DFT (PBEsol) predicts that N3 Sc2 Y1 (space group P-3m1) has a DOS within ~0.4 eV of E_F of 0.041 states/eV per atom, a shear modulus (VRH average) of 146.2 GPa, an E_VRH of 351.0 GPa, a C11 of 385.7 GPa, a C12 of 100.1 GPa and a C13 of 96.16 GPa. SevenNet-0 (machine-learned potential) gives Ge1 Si3 Ti1 Zr1 (space group C2) (under biaxial strain of -1% in the (001) plane) a strain energy per atom of 2.659 meV/atom and a ⟨σ_∥⟩ (tension positive) of -2.734 GPa. vdW-DF-cx predicts that O8 Si1 Sn3 (space group R-3) (uniaxially strained by +2% along [11-20]) has a calculated direct band gap of 0.700 eV. PET-MAD-S 1.6 (machine-learned potential) predicts that Ir2 Pt1 Si4 Ti1 (space group Pm) (uniaxially strained by -3% along [001]) has a V/N of 15 Å³ per atom. r2SCAN+D3(BJ) predicts that wurtzite CdSe (space group P63mc) has a V/N of 28 Å³ per atom. In experiments on it, the volume is 28.05 Å³/atom (diffraction). DFT (r2SCAN) gives Si4 Ti1 V1 (space group F222) a V/N of 13 Å³ per atom. PBE0@PBE predicts that Cd1 Mg1 Te2 (space group P3m1) has a calculated energy band gap of 2.9 eV. TPSS predicts that Mo1 N3 Nb1 Ti1 (space group Imm2) has a V/N of 10 Å³ per atom.